ordered Mg6ZnIn1.5Ga0.5 [P-6, No. 174], +2% (10-10) biaxial strain by PET-OMat-S (machine-learned potential) -> cell volume per atom 22.0 A^3/atom
6R-tantalum(IV) selenide, 1.5 GPa by rVV10 -> cell volume per atom 22.1 A^3/atom; vs measured: TaSe2 (P63/mmc) at ambient pressure: volume 21.58 Å³/atom (diffraction)
R-13 [Cmc2_1, No. 36] by LDA -> cell volume per atom 13.7 A^3/atom
Y2Sc2O [P4/mmm], at 8 GPa by rev-vdW-DF2 -> cell volume per atom 19.3 A^3/atom
ordered Ba0.5Ca0.5TiO3 [Amm2, No. 38], +3% (010) biaxial strain by rigid-ion Morse (force field) (remark: doubtful) -> cell volume per atom 12.6 A^3/atom
ordered Na0.8Li0.2I [R-3m, No. 166], +1% (11-20) biaxial strain by SevenNet-l3i5 (machine-learned potential) -> cell volume per atom 33.6 A^3/atom
FePSe [P2_1/c, No. 14], +1.5% [001] uniaxial strain by SevenNet-0 (machine-learned potential) -> cell volume per atom 14.6 A^3/atom
TiRu6Si5 [Cmmm, No. 65], -0.5% [010] uniaxial strain by PBEsol -> cell volume per atom 12.5 A^3/atom